## Ta5Pd in Cmmm, no. 65
r2SCAN meta-GGA results
cell length a: 4.679 angstrom
b: 13.52 angstrom
c-axis lattice parameter: 3.312 angstrom
mass density: 16.03 g/cm³
average distance from each atom to its closest neighbor: 2.791 angstrom
minimum atomic pair distance r_min: 2.775 angstrom

## ordered Hf0.5Zr0.5STe, two-dimensional crystal
r2SCAN meta-GGA results
cell length a: 3.819 angstrom
b: 6.610 angstrom
z_max − z_min of the atomic positions: 3.746 angstrom

## PtNi3Si2 in P4mm, no. 99
r2SCAN meta-GGA results
cell length a: 3.484 angstrom
c-axis lattice parameter: 5.935 angstrom

## CaAg2GaS4 in I-42m, no. 121, point defect P_S, 1 out of 16
r2SCAN meta-GGA results
cell length a: 6.849 angstrom
c-axis lattice parameter: 7.130 angstrom
avg. dopant–NN distance (3 neighbors): 2.418 angstrom
ΔV/V (per-atom volumes): 0.013 %

## MgCuO2 in Cmme, no. 67, point defect Ag_Cu, 1 out of 8
r2SCAN meta-GGA results
cell length a: 6.065 angstrom
b: 8.312 angstrom
c-axis lattice parameter: 3.040 angstrom
avg. dopant–NN distance (4 neighbors): 2.196 angstrom
ΔV/V (per-atom volumes): 2.280 %

## TaVO5 in Pnma
r2SCAN meta-GGA results
cell length a: 11.89 angstrom
b: 5.550 angstrom
c-axis lattice parameter: 6.974 angstrom
experimental value: a = 11.86, b = 5.516, c = 6.928 Å (diffraction, on the paper's own axes)

## Fe2MoMn in Immm, no. 71
DFT (PBEsol) results
cell length a: 4.069 angstrom
b: 4.071 angstrom
c-axis lattice parameter: 5.760 angstrom
mass density: 9.140 g/cm³
average distance from each atom to its closest neighbor: 2.492 angstrom
average distance from Mo to its 8 nearest neighbors: 2.493 angstrom

## NiWO4 in C2/m, Sb substituting for Ni (site 2 of 2), 1 in 4
r2SCAN meta-GGA results
cell length a: 9.739 angstrom
b: 8.738 angstrom
c-axis lattice parameter: 8.099 angstrom
avg. dopant–NN distance (6 neighbors): 2.209 angstrom
ΔV/V (per-atom volumes): 7.053 %

## K3BP2 in C2/c, no. 15, point defect Sb_P, 1 out of 8
HSE06 hybrid DFT results
cell length a: 9.616 angstrom
b: 9.020 angstrom
c-axis lattice parameter: 8.998 angstrom
mean dopant–nearest-neighbour distance: 2.095 angstrom
ΔV/V (per-atom volumes): 3.803 %

## IrRhCuSi in F-43m, no. 216, point defect Li_Cu, 1 out of 8
r2SCAN meta-GGA results
cell length a: 5.848 angstrom
avg. dopant–NN distance (8 neighbors): 2.519 angstrom
ΔV/V (per-atom volumes): -0.601 %

## LaAlGeO5 in C2/c, no. 15
HSE06 hybrid DFT results
cell length a: 6.683 angstrom
b: 8.896 angstrom
c-axis lattice parameter: 6.901 angstrom

## NaMoCl6 in R-3
r2SCAN meta-GGA results
cell length a: 6.315 angstrom
c-axis lattice parameter: 17.46 angstrom

## ordered Al0.25In0.25Ga0.5P0.25Sb0.75 in Pm, no. 6, point defect Zn_Ga (next to 2 P and 2 Sb), 1 out of 8
r2SCAN meta-GGA results
cell length a: 7.400 angstrom
b: 4.263 angstrom
c-axis lattice parameter: 7.521 angstrom
avg. dopant–NN distance (4 neighbors): 2.584 angstrom
ΔV/V (per-atom volumes): -0.770 %

## MgCd2HgSe4 in I-42m, Ga substituting for Hg, 1 in 5
r2SCAN meta-GGA results
cell length a: 6.079 angstrom
c-axis lattice parameter: 12.23 angstrom

## BeZn3Te4 in P3m1, no. 156, point defect Sb_Te (site 3 of 4), 1 out of 16
r2SCAN meta-GGA results
cell length a: 4.216 angstrom
c-axis lattice parameter: 14.04 angstrom
avg. dopant–NN distance (4 neighbors): 2.544 angstrom
ΔV/V (per-atom volumes): -0.372 %

## Y2RhAl8 in P4/mmm, no. 123, point defect Zn_Al (site 3 of 3), doped with 12.5% zinc
r2SCAN meta-GGA results
cell length a: 4.254 angstrom
c-axis lattice parameter: 11.17 angstrom
avg. dopant–NN distance (11 neighbors): 2.876 angstrom
ΔV/V (per-atom volumes): -0.310 %

## SrMg2Bi2 in P-1
r2SCAN meta-GGA results
cell length a: 4.688 angstrom
b: 4.689 angstrom
c-axis lattice parameter: 7.608 angstrom

## barium orthogermanate in I4/mmm, no. 139
HSE06 hybrid DFT results
cell length a: 3.982 angstrom
c-axis lattice parameter: 13.04 angstrom
mass density: 6.609 g/cm³
average distance from each atom to its closest neighbor: 2.145 angstrom
minimum atomic pair distance r_min: 1.861 angstrom
experimental value: Ba2GeO4 (orthorhombic, Pnma): density 5.71 g/cm³

## Ta17CuN18 in R3m, no. 160
r2SCAN meta-GGA results
cell length a: 9.006 angstrom
c-axis lattice parameter: 17.39 angstrom

## Nb2MoSe6 in P-1
r2SCAN+D3(BJ) results
cell length a: 3.439 angstrom
b: 7.484 angstrom
c-axis lattice parameter: 8.345 angstrom

## SC16 GaAs in Pa-3, Bi substituting for Ga, 1 in 16
r2SCAN meta-GGA results
cell length a: 7.024 angstrom
avg. dopant–NN distance (4 neighbors): 2.795 angstrom
ΔV/V (per-atom volumes): 2.665 %

## TiSnTe4 in I-4, no. 82
r2SCAN meta-GGA results
cell length a: 6.274 angstrom
c-axis lattice parameter: 11.51 angstrom

## Hf2Nb2Ti3C7 in R-3m, no. 166, point defect B_C (next to 3 Hf and 3 Nb), doped with 4.76% boron
r2SCAN meta-GGA results
cell length a: 3.167 angstrom
c-axis lattice parameter: 54.12 angstrom
avg. dopant–NN distance (6 neighbors): 2.299 angstrom
ΔV/V (per-atom volumes): 0.443 %

## Co4B6O13 in I-43m, no. 217, point defect Bi_Co, 1 out of 8
r2SCAN meta-GGA results
remark: not the ground state
cell length a: 7.504 angstrom
avg. dopant–NN distance (4 neighbors): 2.317 angstrom
ΔV/V (per-atom volumes): 1.508 %

## MgGa2 in I4/mmm, no. 139, point defect In_Mg, 1 out of 9
r2SCAN meta-GGA results
cell length a: 3.035 angstrom
c-axis lattice parameter: 12.09 angstrom
avg. dopant–NN distance (12 neighbors): 3.023 angstrom
ΔV/V (per-atom volumes): 1.313 %

## InAl3P3As in Pmm2
r2SCAN meta-GGA results
cell length a: 3.979 angstrom
b: 3.981 angstrom
c-axis lattice parameter: 11.28 angstrom

## HfPd4Al3 in R-3m, Nb substituting for Hf, 1 in 4
r2SCAN meta-GGA results
cell length a: 4.399 angstrom
c-axis lattice parameter: 21.79 angstrom
avg. dopant–NN distance (14 neighbors): 2.899 angstrom
ΔV/V (per-atom volumes): -0.486 %

## Tl2HgSiSe4 in I-42m, no. 121
r2SCAN meta-GGA results
cell length a: 8.080 angstrom
c-axis lattice parameter: 6.791 angstrom
mass density: 7.140 g/cm³
average distance from each atom to its closest neighbor: 2.612 angstrom
minimum atomic pair distance r_min: 2.301 angstrom
experimental value: a = 8.003, c = 6.688 Å, density 7.39 g/cm³ (tetragonal, X-ray density)

## Cd6SSeTe4 in P3m1, no. 156
r2SCAN meta-GGA results
cell length a: 4.510 angstrom
c-axis lattice parameter: 22.09 angstrom

## TaWN in P4/nmm
r2SCAN meta-GGA results
cell length a: 3.078 angstrom
c-axis lattice parameter: 7.867 angstrom
mass density: 16.87 g/cm³
average distance from each atom to its closest neighbor: 2.195 angstrom
mean nearest-neighbour (NN) separation for tungsten: 2.190 angstrom

## AuSb2F12 in P-1, no. 2
r2SCAN+D3(BJ) results
cell length a: 5.116 angstrom
b: 5.370 angstrom
c-axis lattice parameter: 8.587 angstrom
experimental value: a = 5.3, b = 5.438, c = 8.768 Å (on the paper's own axes)

## ordered Cd0.75Hg0.25S in P-43m, no. 215, point defect Al_Hg, 1 out of 4
r2SCAN meta-GGA results
cell length a: 5.882 angstrom
avg. dopant–NN distance (4 neighbors): 2.289 angstrom
ΔV/V (per-atom volumes): -0.758 %